Formula & Symmetry & System & Method & Result \\
\hline
B1 CaS & - & carriers: holes & HSE06 with spin-orbit coupling where it matters, averaged at 300 K, over all directions & mean hole mass in HSE06 0.85 mₑ \\
Hf1 Ir1 O56 Sc15 Si15 & C2 & - & DFT-HSE06 & theoretical band gap 3.41 eV \\
Cs1 Mo1 Na1 O4 & F-43m & - & DFT-HSE06 & theoretical least direct gap 5.70 eV \\
As2 Mg4 O1 & I4/mmm & - & r2SCAN+rVV10 & shear modulus 55 GPa; Young's modulus 137 GPa \\
Cd1 Mg4 O5 & R-3m & - & DFT-HSE06 & theoretical least direct gap 4.12 eV; density 4.80 g/cm³; energy above competing phases 40 meV/atom \\
Rb2GdScO4 & P2/m & - & PBEsol ΔSCF, scaled to measurement & estimated energy of Ce³⁺'s lowest 4f-5d absorption 2.09 eV \\
Be4 Ni5 Si2 & Immm & (100)-oriented surface, no spin & DFT (LDA) & surface energy 2.36 J/m² \\
B12 V5 & R-3m & - & DFT-r2SCAN & shear modulus 257 GPa; Young's modulus 586 GPa \\